Simulation summary

Crystal & Symmetry & Case & expt. & Theory & Result \\
\hline
ZrSiO$_{4}$ & I4$_{1}$/amd & Rh substituting for Si (Rh$_{\mathrm{Si}}$), doped with 12.5% rhodium & - & HSE06 hybrid DFT & a 6.630 Å; unit-cell edge length c 6.052 Å; mean distance between the dopant and its 4 nearest neighbours 1.840 Å; change in cell volume per atom 1.825 % \\
ordered InSe$_{0.75}$S$_{0.25}$ & P3m1 & Br substituting for Se (Br$_{\mathrm{Se}}$) (site 3 of 3), doped with 8.33% bromine & - & r2SCAN+D3(BJ) & a 3.997 Å; unit-cell edge length c 16.72 Å; mean distance between the dopant and its 3 nearest neighbours 2.872 Å; change in cell volume per atom 0.497 % \\
6H-BaFeO$_{3}$ & - & Re substituting for Fe (Re$_{\mathrm{Fe}}$) (site 1 of 2), on 1 of 6 sublattice sites & - & r2SCAN meta-GGA & a 5.673 Å; unit-cell edge length c 13.90 Å; mean distance between the dopant and its 6 nearest neighbours 1.910 Å; change in cell volume per atom 3.440 % \\
Ba$_{3}$MnSn$_{2}$O$_{9}$ & P-3m1 & Bi substituting for Sn (Bi$_{\mathrm{Sn}}$), on 1 of 4 sublattice sites & - & DFT (PBEsol) & a 5.755 Å; unit-cell edge length c 7.066 Å; mean distance between the dopant and its 6 nearest neighbours 2.154 Å; change in cell volume per atom 2.744 % \\
CuSO4 & P-42c & Cl substituting for O, 1 in 16 & - & DFT (PBEsol) & a 4.909 Å; unit-cell edge length c 6.819 Å; average distance from the dopant site to its nearest neighbor 2.071 Å; change in cell volume per atom 3.859 % \\
SrCaPb & Pnma & Ga substituting for Pb, 1 in 8 & - & r2SCAN meta-GGA & a 8.408 Å; lattice parameter b 5.226 Å; unit-cell edge length c 9.654 Å; mean distance between the dopant and its 9 nearest neighbours 3.427 Å; change in cell volume per atom -1.048 % \\
Sc$_{2}$Rh$_{4}$ZnSn & R-3m & Al substituting for Zn (Al$_{\mathrm{Zn}}$), on 1 of 4 sublattice sites & - & r2SCAN meta-GGA & a 4.446 Å; unit-cell edge length c 21.81 Å; mean distance between the dopant and its 8 nearest neighbours 2.682 Å; change in cell volume per atom 0.110 % \\
Mg2C3 & Pnnm & - & a = 5.279 Å (powder X-ray diffraction, on the paper's own axes) & r2SCAN meta-GGA & a 5.259 Å; lattice parameter b 6.392 Å; unit-cell edge length c 3.711 Å \\
HfTiInN & P-3m1 & - & - & r2SCAN meta-GGA & a 3.163 Å; unit-cell edge length c 14.39 Å \\
stannite-type Cu$_{2}$HgSiTe$_{4}$ & - & Sn substituting for Cu (Sn$_{\mathrm{Cu}}$), on 1 of 8 sublattice sites & - & r2SCAN meta-GGA & a 6.296 Å; unit-cell edge length c 11.85 Å; mean distance between the dopant and its 4 nearest neighbours 3.027 Å; change in cell volume per atom 4.808 % \\
Ag$_{14}$InSn & P4/mmm & - & - & r2SCAN meta-GGA & a 5.986 Å; unit-cell edge length c 8.012 Å \\
orthorhombic LaS$_{2}$ & - & - & a = 8.131, b = 16.34, c = 4.142 Å (diffraction, on the paper's own axes) & r2SCAN meta-GGA & a 8.184 Å; lattice parameter b 16.43 Å; unit-cell edge length c 4.164 Å \\
CaPtGe & P31m & - & - & r2SCAN meta-GGA & a 7.066 Å; unit-cell edge length c 4.049 Å \\
ordered In$_{1.5}$Ga$_{1.5}$BAs$_{4}$ & Pm & Zn substituting for In (Zn$_{\mathrm{In}}$) (site 1 of 3), on 1 of 6 sublattice sites & - & r2SCAN meta-GGA & a 6.949 Å; lattice parameter b 3.874 Å; unit-cell edge length c 13.13 Å; mean distance between the dopant and its 4 nearest neighbours 2.473 Å; change in cell volume per atom -1.927 % \\
BaSb$_{3}$ & C2/m & Sn substituting for Sb (Sn$_{\mathrm{Sb}}$) (3-fold site), on 1 of 24 sublattice sites & - & r2SCAN meta-GGA & a 10.94 Å; lattice parameter b 8.585 Å; unit-cell edge length c 6.596 Å; mean distance between the dopant and its 3 nearest neighbours 2.893 Å; change in cell volume per atom -0.115 % \\
Cs$_{4}$Al$_{4}$AsTe$_{7}$ & P1 & long dopant–dopant distance & - & HSE06 hybrid DFT & a 10.59 Å; lattice parameter b 10.63 Å; unit-cell edge length c 14.04 Å; shortest As–As distance 6.540 Å \\